Simulation summary

Crystal	Symmetry	measured	Functional	Elastic constant C33 [GPa]	Elastic constant C44 [GPa]	Elastic constant C66 [GPa]
cubic YB6	Pm-3m, no. 221	-	LDA	494	35.0	35.0
hexagonal close-packed Re	-	C33 = 683.5 GPa (hexagonal, single crystal, 298 K), C44 = 161 GPa (single crystal), C66 = 171.4 GPa (hexagonal, single crystal, 298 K)	rVV10	651	150	168
antifluorite Mg2Ge	-	C44 = 46.5 GPa (sound velocities)	optB86b-vdW	113	44.0	44.0
B2 TiCo	Pm-3m	C44 = 68 GPa (rectangular parallelepiped resonance)	r2SCANh	286	112	112
cubic K2Zn(CN)4	Fd-3m, no. 227	-	PBE+D3	25.2	3.1	3.1
cubic Laves phase LaAl2	Fd-3m	-	LDA	150	41.9	41.9
chalcopyrite CdSiP2	-	-	GGA-PBEsol	109	54.3	52.4
L12 ScAl3	Pm-3m	-	vdW-DF3-opt2	185	70.8	70.8
gamma-Ge3N4	Fd-3m	-	r²SCAN	404	244	244
cubic CoS2	Pa-3, no. 205	-	r2SCAN+rVV10	202	79.6	79.6
scheelite-type BaWO4	-	-	r2SCAN+rVV10	88.7	29.8	39.5
rutile SnO2	-	C33 = 449.6 GPa (single crystal), C44 = 103.7 GPa (single crystal), C66 = 207 GPa (single crystal, ultrasonic pulse superposition)	rVV10	363	82.8	178